[r2SCAN+rVV10] ZnInAsTe in R3m: formation enthalpy = -0.44 eV atom⁻¹
[HSE06] Cu6InSn in No. 187 (remark: doubtful: it includes the strain energy of another functional's geometry): formation enthalpy = -0.04 eV atom⁻¹
[HSE06] SnSi6C in No. 8 (remark: doubtful: it includes the strain energy of another functional's geometry): formation enthalpy = 0.24 eV atom⁻¹
[HSE06] NaLiTe in Pnma: formation enthalpy = -1.13 eV atom⁻¹
[r2SCAN] Fe2Co in No. 139: formation enthalpy = -0.18 eV atom⁻¹
[PBEsol] La3Ag2Al7 in No. 166: formation enthalpy = -0.48 eV atom⁻¹
[r2SCAN] ordered Ba1.5Ca0.5ZnNSb in No. 6: formation enthalpy = -0.91 eV atom⁻¹
[BEEF-vdW] HgIrCl6 in No. 5, sheet, 1L nanosheet (remark: doubtful: it includes the strain energy of another functional's geometry): formation enthalpy = -0.52 eV atom⁻¹
[PBEsol] Mg4Pt2PdAg in No. 166: formation enthalpy = -0.65 eV atom⁻¹
[PET-OMat-S (machine-learned potential)] MgPt3 in No. 65: formation enthalpy = -0.54 eV atom⁻¹; vs experimental value: MgPt3 (Pm-3m): formation enthalpy = -178 kJ/mol (at 298 K, by solution calorimetry)
[MACE-MPA-0 (machine-learned potential)] Co5NiAl6 in No. 10: formation enthalpy = -0.61 eV atom⁻¹
[r2SCAN+SOC] Ge5Sb3 in No. 221: formation enthalpy = 0.28 eV atom⁻¹
[SCAN] Zn3NiO4 in Cmmm (remark: not the ground state; doubtful: it includes the strain energy of another functional's geometry): formation enthalpy = -1.49 eV atom⁻¹
[OFR2] FeRhCu2 in No. 119 (remark: doubtful: it includes the strain energy of another functional's geometry): formation enthalpy = 0.03 eV atom⁻¹
[PBEsol] In3PAs2 in No. 44: formation enthalpy = -0.20 eV atom⁻¹
[PBEsol] stannite Cu2HgGeTe4 in No. 121: formation enthalpy = -0.08 eV atom⁻¹
[LDA] In2TaNbO8 in P2 (remark: doubtful: it includes the strain energy of another functional's geometry): formation enthalpy = -2.66 eV atom⁻¹
[r2SCAN+D3(BJ)] Bi3SbS2Se4 in Pm: formation enthalpy = -0.40 eV atom⁻¹
[OFR2] Ti5Rh4Pt in No. 123 (remark: doubtful: it includes the strain energy of another functional's geometry): formation enthalpy = -0.77 eV atom⁻¹
[r2SCAN] ordered Pb2CdS1.5Se1.5 in No. 12: formation enthalpy = -0.67 eV atom⁻¹
[HSE06] CsHgInCl6 in No. 149: formation enthalpy = -1.30 eV atom⁻¹
[GAM] ordered Mg0.25Zn0.25Hg0.5Se0.25Te0.75 in No. 25: formation enthalpy = -0.25 eV atom⁻¹
[PBEsol] Ca2Ti2SnO8 in C2/m: formation enthalpy = -2.90 eV atom⁻¹
[PBEsol] Cs2K2NiO4 in No. 8: formation enthalpy = -1.11 eV atom⁻¹